Benchmark for Ba3In2O6 (I4/mmm)

### Volume
| source | value | notes |
|---|---|---|
| SevenNet-l3i5 (machine-learned potential) | 18.12 Å³/atom | calculated |
| r2SCANh | 17.26 Å³/atom | calculated |
| BEEF-vdW | 18.12 Å³/atom | calculated |
| vdW-DF2 | 18.85 Å³/atom | calculated |
| r2SCAN+rVV10 | 17.17 Å³/atom | calculated |
| PET-OMAD-S (machine-learned potential) | 17.17 Å³/atom | calculated |
| HSE06 | 17.29 Å³/atom | calculated |
| LAK | 17.96 Å³/atom | calculated |
| PBE | 17.85 Å³/atom | calculated |
| r²SCAN | 17.38 Å³/atom | calculated |
| CHGNet 0.3.0+D3(BJ) (machine-learned potential) | 17.66 Å³/atom | calculated |
| SevenNet-0 (machine-learned potential) | 18.09 Å³/atom | calculated |
| SevenNet-0+D3(BJ) (machine-learned potential) | 17.7 Å³/atom | calculated |
| PBEsol | 17.08 Å³/atom | calculated |
| experiment | 17.33 Å³/atom | diffraction |
| experiment | 17.29 Å³/atom | diffraction |